Calculated properties

Formula; Symmetry; Case; Functional; Remark; Result; observed
Cu2Al3; No. 164; +3.6% [11-20]/[0001] shear strain; HSE06; -; "density of states within about 0.2 eV of the Fermi energy 0.218 states/eV per atom; strain energy 3.506 meV atom⁻¹; shear stress τ 1.846 GPa"; -
TiPtSSe3; Pm; -; r²SCAN+D3(BJ); -; V/N 20.9 A^3/atom; -
Rb2CdBr4; I4/mmm; -; r²SCAN; -; V/N 37.0 A^3/atom; -
Hf2MoIn; No. 123; -; WC; -; V/N 19.6 A^3/atom; -
TiWMo2Si8; P4/mmm; -; HISS; -; density of states within about 0.4 eV of the Fermi energy 0.154 states/eV per atom; -
4H-germanium; -; +3.6% isotropic strain within the (11-20) plane; PBEsol; without LO-TO splitting; highest optical phonon frequency at Γ 265 cm⁻¹; unstrained Ge (diamond cubic, Fd-3m): highest zone-centre phonon 300.5 cm⁻¹ (300 K, micro-Raman spectroscopy)
Cu5As; Cmmm; -; HSE06; -; V/N 12.7 A^3/atom; -
HfNbTi2N2; Pm; -; r²SCAN; -; electron-phonon resistivity at 300 K 47.5 uOhm cm; -